Computed values

| crystal | space group | theory | result | lab value |
|---|---|---|---|---|
| orthorhombic VSbO4 (vanadium antimonate) | Pmn2_1 | PBEsol | magnetic moment 0.00 μB/atom | - |
| ThB2C | R-3m | r2SCAN+rVV10 | cell volume per atom 12.3 Å3/atom | - |
| RbNaMg2F6 | R3 | r2SCAN | static relative permittivity 10.6 | - |
| Mn2ZnAs2 | C2/m | r2SCAN+rVV10 | magnetic moment 0.00 μB/atom | - |
| NaHg | Fd-3m | r2SCAN, from the optical spectrum | Drude plasma frequency 5.45 eV | - |
| tetragonal Pd5TlSe | P4/mmm | r2SCAN+rVV10 | formation enthalpy -0.27 eV per atom | - |
| triclinic CsSb3O4I2 | P1 | G₀W₀@r2SCAN (with r2SCAN's spin-orbit coupling added) | calculated lowest direct G₀W₀ quasiparticle gap including SOC 3.53 eV; lowest direct bandgap relative to the fundamental bandgap (one-shot GW with spin-orbit interaction) 0.03 eV | - |
| cubic SrOsCdH6 | F-43m | HSE06 | calculated energy gap 3.74 eV | - |
| rhombohedral BaPb2(AsO4)2 | R-3m | r2SCAN, averaged at 300 K | direction-averaged hole mass 2.70 m₀ | - |
| LiLuO2 | I41/amd | a calculation of effective masses (r2SCAN on HSE06's structure, without spin-orbit coupling) | direction-averaged hole mass 1.20 m₀; m*_DOS,e 0.454 m₀; effective electron mass m_n* in the direction of lowest mass 0.36 m₀; maximum directional electron effective mass 0.523 m₀; energy of the next band above the CBM at the same k-point, relative to the CBM 0.68 eV; hole density-of-states effective mass 4.186 m₀ | - |
| monoclinic Ga2S3 | Cc | r2SCAN, of the electrons alone, at long wavelengths | birefringence 0.052; optical index n 2.360 | size of the birefringence 0.0239 (β, monoclinic, single crystal) |
| trigonal MgZn3O4 | P3m1 | HSE06 | calculated energy gap 2.93 eV | MgZn3O4 (alloy, P63mc): band gap 3.83 eV (film, optical absorption) |
| trigonal Li2CuNbS4 | P3_1 | r2SCAN | formation enthalpy -1.10 eV per atom | - |
| Na2Ag3Sb5Te10 | C2/m | HSE06 | calculated energy gap 0.47 eV | - |
| orthorhombic Li2PdH3 | Cmcm | r2SCAN | cell volume per atom 8.0 Å3/atom | - |
| trigonal TmPtOS2Cl | P-3m1 | Boltzmann equation in r2SCAN+rVV10 | directionally averaged lattice thermal conductivity κ_L at 300 K from the r2SCAN phonon BTE 41.99 W/(m K); lattice contribution to the thermal conductivity along the least conducting axis at 300 K, calculated by solving the BTE with the r²SCAN functional 0.62 W/(m K); Wigner coherence term as a fraction of the total lattice thermal conductivity at 300 K (r2SCAN, Boltzmann transport) 0.0 %; mean relative phonon linewidth at 300 K (dispersion-corrected r2SCAN) 0.5 %; κ_L,max/κ_L,min (r2SCAN+vdW, 300 K) 101.0 | - |
| rhombohedral Yb2RhCu3 | R-3m | r2SCAN | formation enthalpy -0.40 eV per atom | - |
| orthorhombic HfZr | Pmma | phonons alone in PBEsol, at 300 K | electronic mean free path ℓ at T = 300 K 4.2 nm | - |
| tetragonal MgHfN2 | I4_1/amd | PBEsol, quasi-harmonic to first order | mean linear thermal expansivity at 300 K calculated with the PBEsol functional 9.0 ppm/°C; DFT-PBEsol average linear TEC in the range 300–1000 K 10.4 ppm/°C; mode-averaged Grüneisen parameter at 300 K calculated with the PBEsol functional 1.81 | - |
| orthorhombic KCu2NbS4 | Ama2 | r2SCAN+rVV10 | magnetic moment 0.00 μB/atom | - |
| cubic CsNbI6 | F-43m | a relaxation time of 10 fs in r2SCAN with spin-orbit coupling | power factor S²σ at optimal electron doping at 600 K for a relaxation time of 10 fs 29.2 μW/(cm K²); peak thermoelectric power factor (PF) for holes at 600 K with a constant relaxation time of 10 fs 38.5 μW/(cm K²) | - |
| tetragonal LaAuAl | I4_1md | r2SCAN | magnetic moment 0.00 μB/atom | - |
| Tl3Ag2BiTe4 | C2/m | HSE06 | calculated direct band gap 0.99 eV | - |
| orthorhombic KLa2CuS4 | Cmcm | r2SCAN | density 4.09 g cm⁻³; energy above the convex hull of competing phases -1 meV per atom; energy of cohesion 5.00 eV per atom | - |